{"compound": "SnSb2S2Te2", "space_group": "R3m", "system": "Se substituting for Te (3-fold site), 1 in 8", "method": "HSE06@PBE", "calculated largest energy gap near the Fermi level [eV]": 0.226, "calculated E_LUMO − E_HOMO [eV]": 0.226}
{"compound": "cubic pyrochlore AgSbO₃", "method": "SCAN", "calculated largest energy gap near the Fermi level [eV]": 0.742, "calculated E_LUMO − E_HOMO [eV]": 0.742, "experiment": "band gap = 2.3 eV (powder, spectroscopic ellipsometry)"}
{"compound": "ScGaAl2Se6", "space_group": "R3", "method": "HSE06", "calculated largest energy gap near the Fermi level [eV]": 1.630, "calculated E_LUMO − E_HOMO [eV]": 1.630}
{"compound": "bütschliite K₂CaC₂O₆", "system": "Ba(K), sublattice concentration 1/8", "method": "HSE06", "calculated largest energy gap near the Fermi level [eV]": 5.592, "calculated E_LUMO − E_HOMO [eV]": 0.000, "net μ_spin per cell [μ_B]": 1, "highest spin magnetic moment among all atomic sites [μ_B]": 0.012}
{"compound": "InAl₅N₆", "space_group": "Cm", "method": "HSE06@PBE", "calculated largest energy gap near the Fermi level [eV]": 3.742, "calculated E_LUMO − E_HOMO [eV]": 3.742}
{"compound": "InAl₂PAs₂", "space_group": "Cm", "method": "HSE06@PBE", "calculated largest energy gap near the Fermi level [eV]": 2.139, "calculated E_LUMO − E_HOMO [eV]": 2.139}
{"compound": "InAlP₂", "space_group": "P4̄m2", "method": "PBE+D3(BJ)", "calculated largest energy gap near the Fermi level [eV]": 1.629, "calculated E_LUMO − E_HOMO [eV]": 1.629, "experiment": "In0.5Al0.5P (zincblende random alloy, F-43m): smallest direct gap = 2.6 eV (film, low-temperature optical absorption)"}
{"compound": "Cd₃Zn₃S₄Se₂", "space_group": "P3m1", "system": "Al(Cd) (site 2 of 3), sublattice concentration 1/9", "method": "PBE0", "calculated largest energy gap near the Fermi level [eV]": 2.088, "calculated E_LUMO − E_HOMO [eV]": 0.000}
{"compound": "Mo3S4Se2", "system": "neutral S-on-Se antisite (site 2 of 2) in a sheet, 27-atom cell", "method": "HSE06@PBE", "calculated largest energy gap near the Fermi level [eV]": 2.229, "calculated E_LUMO − E_HOMO [eV]": 2.229}
{"compound": "wurtzite ZnSe", "method": "PBE0@PBE", "calculated largest energy gap near the Fermi level [eV]": 3.081, "calculated E_LUMO − E_HOMO [eV]": 3.081, "experiment": "band gap = 2.83 eV (wurtzite, 300 K, direct)"}
{"compound": "Ba₂ZrSnO₆", "space_group": "Fm3̄m", "system": "Sb(Sn), sublattice concentration 1/4", "method": "PBE", "calculated largest energy gap near the Fermi level [eV]": 1.734, "calculated E_LUMO − E_HOMO [eV]": 0.000, "experiment": "undoped BaZr0.5Sn0.5O3 (alloy, Pm-3m): band gap = 4.2 eV (UV-vis diffuse reflectance at room temperature)"}
{"compound": "PbSi₂C₃", "space_group": "Imm2", "system": "Ge(Si), sublattice concentration 1/10", "method": "r2SCAN", "calculated largest energy gap near the Fermi level [eV]": 1.036, "calculated E_LUMO − E_HOMO [eV]": 1.036}
{"compound": "InGa3Te2Se2", "space_group": "P3m1", "method": "HSE06@PBE", "calculated largest energy gap near the Fermi level [eV]": 0.738, "calculated E_LUMO − E_HOMO [eV]": 0.738}
{"compound": "stannite-type Cu₂CdSnS₄", "system": "Mg(Cu), dopant: Mg, 25%", "method": "LDA", "calculated largest energy gap near the Fermi level [eV]": 0.573, "calculated E_LUMO − E_HOMO [eV]": 0.000, "experiment": "undoped Cu2CdSnS4 (tetragonal, I-42m): band gap = 1.39 eV"}
{"compound": "4H-ZnS", "space_group": "P6₃mc", "system": "neutral Hᵢ, supercell size: 32 atoms", "method": "HSE06", "calculated largest energy gap near the Fermi level [eV]": 1.797, "calculated E_LUMO − E_HOMO [eV]": 1.088, "net μ_spin per cell [μ_B]": 1, "highest spin magnetic moment among all atomic sites [μ_B]": 0.245, "experiment": "undoped ZnS (4H, P63mc): band gap = 3.85 eV"}
{"compound": "Al4P3As", "space_group": "R3m", "system": "neutral P vacancy (site 2 of 3), 32-atom cell", "method": "PBE", "remark": "doubtful: the moment doesn't fit the electron count, so bands are partly filled on this k-mesh", "calculated largest energy gap near the Fermi level [eV]": 0.240, "calculated E_LUMO − E_HOMO [eV]": 0.000}
{"compound": "Y₃Sc₄InN₈", "space_group": "Pmmm", "system": "neutral V(Y) (site 2 of 3), supercell size: 32 atoms", "method": "PBE", "remark": "doubtful: the moment doesn't fit the electron count, so bands are partly filled on this k-mesh", "calculated largest energy gap near the Fermi level [eV]": 0.736, "calculated E_LUMO − E_HOMO [eV]": 0.000}
{"compound": "SrCaF₄", "space_group": "R3̄m", "system": "-1.5% in-plane biaxial strain, (0001)-oriented (pseudocubic {111})", "method": "PBE", "calculated largest energy gap near the Fermi level [eV]": 7.164, "calculated E_LUMO − E_HOMO [eV]": 7.164}
{"compound": "LaYO₃", "space_group": "P3m1", "method": "PBE", "calculated largest energy gap near the Fermi level [eV]": 4.042, "calculated E_LUMO − E_HOMO [eV]": 4.042}
{"compound": "InYAl₂N₄", "space_group": "P4̄2m", "system": "C(N), dopant: C, 6.25%", "method": "PBE0@PBE", "calculated largest energy gap near the Fermi level [eV]": 2.902, "calculated E_LUMO − E_HOMO [eV]": 2.902, "net μ_spin per cell [μ_B]": 1, "highest spin magnetic moment among all atomic sites [μ_B]": 0.231}
{"compound": "Ba3SiO5", "space_group": "I4/mcm", "method": "PBE+U", "calculated largest energy gap near the Fermi level [eV]": 3.468, "calculated E_LUMO − E_HOMO [eV]": 3.468}
{"compound": "GaAl₂PAs₂", "space_group": "P3m1", "method": "LDA", "calculated largest energy gap near the Fermi level [eV]": 1.289, "calculated E_LUMO − E_HOMO [eV]": 1.289}
{"compound": "Bi3SbTe6", "system": "neutral Te vacancy (site 5 of 6) in a sheet, 20-atom cell", "method": "PBE", "calculated largest energy gap near the Fermi level [eV]": 0.411, "calculated E_LUMO − E_HOMO [eV]": 0.411}
{"compound": "ScBiSb2Te6", "system": "Cd substituting for Sb (site 1 of 2) in a sheet, 1 in 4", "method": "WC", "calculated largest energy gap near the Fermi level [eV]": 0.673, "calculated E_LUMO − E_HOMO [eV]": 0.000}
{"compound": "smithsonite (ZnCO₃)", "system": "neutral Cᵢ, supercell size: 40 atoms", "method": "PBE0", "calculated largest energy gap near the Fermi level [eV]": 4.463, "calculated E_LUMO − E_HOMO [eV]": 4.463}
{"compound": "antifluorite K₂PtCl₆", "system": "neutral V(Cl), supercell size: 36 atoms", "method": "HSE06@PBE", "calculated largest energy gap near the Fermi level [eV]": 1.843, "calculated E_LUMO − E_HOMO [eV]": 1.843, "net μ_spin per cell [μ_B]": 1, "highest spin magnetic moment among all atomic sites [μ_B]": 0.458}
{"compound": "BN", "space_group": "P6̄m2", "system": "O(N) (site 1 of 2), sublattice concentration 1/18", "method": "LDA", "calculated largest energy gap near the Fermi level [eV]": 3.762, "calculated E_LUMO − E_HOMO [eV]": 0.000, "experiment": "undoped BN (P-6m2): optical gap = 6.04 eV (deep-UV cryogenic micro-photoluminescence of the exciton)"}
{"compound": "Rb2ClI", "space_group": "P4/mmm", "system": "S substituting for Cl, 1 in 8", "method": "HSE06@PBE", "calculated largest energy gap near the Fermi level [eV]": 2.893, "calculated E_LUMO − E_HOMO [eV]": 1.590, "net μ_spin per cell [μ_B]": 1, "highest spin magnetic moment among all atomic sites [μ_B]": 0.392}
{"compound": "La₅YO₉", "space_group": "P3m1", "method": "HSE06@PBE", "remark": "doubtful", "calculated largest energy gap near the Fermi level [eV]": 5.581, "calculated E_LUMO − E_HOMO [eV]": 5.581}
{"compound": "SiC", "space_group": "R3m", "system": "neutral Si-on-C antisite, under +2% of biaxial strain in the (111) plane, 54-atom cell", "method": "PBE0@PBE", "calculated largest energy gap near the Fermi level [eV]": 2.307, "calculated E_LUMO − E_HOMO [eV]": 2.307, "experiment": "undoped SiC (4H, P63mc): band gap = 3.25 eV (298 K)"}
{"compound": "TaNbO₅", "space_group": "Pmn2₁", "system": "N(O) (next to 2 Ta), dopant: N, 5%", "method": "LDA", "calculated largest energy gap near the Fermi level [eV]": 0.558, "calculated E_LUMO − E_HOMO [eV]": 0.000}
{"compound": "BaLaGaO4", "space_group": "P212121", "method": "PBE+D3(BJ)", "calculated largest energy gap near the Fermi level [eV]": 3.944, "calculated E_LUMO − E_HOMO [eV]": 3.944}